Simulation summary

We ran r2SCAN+rVV10 on RbCaH3 (Pm-3m, No. 221) and found that its V/N is 18 Å³ per atom. Measurements on RbCaH3 (Pm-3m) find a volume of 18.80 Å³/atom (diffraction).

When zircon-type LuVO4 (I41/amd, No. 141) is calculated with G0W0@r2SCAN, the calculated fundamental band gap from G₀W₀ is 5.11 eV. Measurements on it find a band gap of 3.87 eV (luminescence excitation spectra).

We ran r²SCAN on Zr4TiN5 (I4/m, No. 87) and found that its incompressibility is 263 GPa.

When Ti2NbMo2 (R-3m) is calculated with r²SCAN (remark: the magnetic order is undecided), the maximum on-site magnetic moment is 0.14 μB, the magnetisation μ0M is 0.05 T, the abs(P(EF)) is 2 % and the magnetic energy difference ΔE = E_other − EFM (lowest-energy other order) is 1 meV per magnetic atom.

We ran r2SCAN+rVV10 on rock-salt YN (Fm-3m, No. 225) and found that its density ρ is 5.87 g/cm3, its formation energy ΔEcp relative to the most competing phases is -345 meV/atom and its cohesion energy is 6.61 eV per atom. In the lab, it shows a density of 5.887 g/cm³ (X-ray) and a cohesive energy of 1197 kJ/mol (heats of formation).

When TiVGaC (P-3m1, No. 164) is calculated with r²SCAN, the heat of formation is -0.7 eV per atom.

We ran LDA on the Mo5Cr4 (301) surface (I4/mmm, No. 139) (without spin polarization) and found that its work function is 4.9 eV.

We ran r2SCAN+rVV10 on Cs2NaSb (P63/mmc, No. 194) and found that its incompressibility is 13 GPa.

When Ag2HgSiSe3S (P1, No. 1) is calculated with r²SCAN, the shear elastic modulus is 14 GPa and the Young's modulus is 38 GPa.

We ran the study of a defect (r2SCAN+rVV10, against HSE06's band edges) on Si_i in Bi2OS2 (P4/nmm, No. 129) and found that its defect formation energy (DFE) with EF at the center of the band gap, under defect-favoring growth conditions is 1.29 eV and its energy to form the interstitial from its elemental reservoir at a mid-gap Fermi level is -3.11 eV.

When HfTaRe (Imma, No. 74) is calculated with r²SCAN, the V/N is 18 Å³ per atom.

When the In3GaO6 (111) surface (Ia-3, No. 206) is calculated with r²SCAN, the γ_surf is 1.0 J/m^2.

We ran r²SCAN on the ScHf2Sb (110) surface (I-4, No. 82) and found that its work function is 3.2 eV.

When Ag16In8B8SeS31 (P1, No. 1) is calculated with r²SCAN, the shear elastic modulus is 18 GPa and the Young's modulus is 49 GPa.

We ran r²SCAN on the CsCl-type CaPd (110) surface and found that its oxygen adsorption energy calculated with the r²SCAN functional is -1.53 eV, its ΔE_CO* (r2SCAN) is -1.42 eV and its ΔE(O*) − ΔE(CO*) computed with r2SCAN is -0.116 eV.

We ran r2SCAN+rVV10 on the Na4SeS (112) surface (P4/mmm, No. 123) and found that its γ_surf is 0.5 J/m^2.

When Cu4Al (P213, No. 198) is calculated with r²SCAN, the heat of formation is -0.1 eV per atom.

We ran r²SCAN on Ca27(SeO)(O2)26 (I4mm) and found that its total magnetic moment per atom is 0.0 Bohr magnetons per atom.

When Na3Fe5O9 (C2/c, No. 15) is calculated with r2SCAN+U+rVV10, with faces that a learned potential relaxed and DFT didn't, the energy of formation of a 5 nm nanocrystal based on surface slabs optimised with an ML potential instead of DFT is -1.642 eV per atom.

When VCr11Si24 (F222, No. 22) is calculated with r2SCANh, the density ρ is 5.19 g/cm3 and the formation energy ΔEcp relative to the most competing phases is 36 meV/atom.

When the Y2Co3Si (0001) surface (R-3m, No. 166) (without spin polarization) is calculated with PBEsol, the γ_surf is 1.7 J/m^2.

When the (010) surface of Y3Co (Pnma) is calculated with RPBE (remark: on (010), with the saddle 0.49 eV below the gas), the DFT-RPBE H2O dissociation barrier starting from the gas-phase molecule is 0.00 eV.

We ran r2SCAN+rVV10 on the (001) surface of MgHgSn2P4 (I-4) (remark: may be polar) and found that its γ_surf is 0.9 J/m^2.

We ran r²SCAN on K2NpO4 (I4/mmm, No. 139) and found that its heat of formation is -2.7 eV per atom. In experiments on K2NpO4 (phase not stated), the formation enthalpy is -1784.3 kJ/mol, or -2.6419 eV/atom (298.15 K).

When α-NaAlO2 (R-3m, No. 166) is calculated with HSE06, the calculated band gap is 6.9 eV.

We ran r2SCAN+rVV10 on Ga2GeSe (I-42d, No. 122) and found that its incompressibility is 62 GPa.

We ran r²SCAN on zinc-blende BeS and found that its density ρ is 2.36 g/cm3 and its cohesion energy is 4.60 eV per atom. Experiment gives it a density of 2.36 g/cm³ (cubic, 298 K) and a cohesive energy of 824 kJ/mol, or 4.27 eV per atom (heats of formation).

We ran r²SCAN on CaCu5-type YFe5 and found that its maximum on-site magnetic moment is 2.77 μB, its magnetisation μ0M is 1.58 T, its abs(P(EF)) is 65 % and its magnetic energy difference ΔE = E_other − EFM (lowest-energy other order) is 163 meV per magnetic atom.

We ran r²SCAN on the Bi (0001) surface (P6/mmm, No. 191) and found that its work function is 3.9 eV. As measured, Bi (R-3m) has a work function of 4.22 eV (relatively uncertain, photoemission).

We ran the study of a defect (r2SCAN, against HSE06's band edges, with one trapped carrier's self-interaction removed) on Zn_i in Sr3MoO6 (R-3, No. 148) and found that its defect formation energy (DFE) with EF at the center of the band gap, under defect-favoring growth conditions is -0.62 eV and its energy to form the interstitial from its elemental reservoir at a mid-gap Fermi level is -0.65 eV.

When AgCdGaTe3 (Cm, No. 8) is calculated with r²SCAN, the heat of formation is -0.4 eV per atom.

When the VIr2Al8 (123) surface (Immm, No. 71) is calculated with RPBE, the E_ads(C) from RPBE is 1.833 eV, the RPBE adsorption energy of CH3 is 0.51 eV and the RPBE adsorption energy of C relative to that of CH3 is 1.32 eV.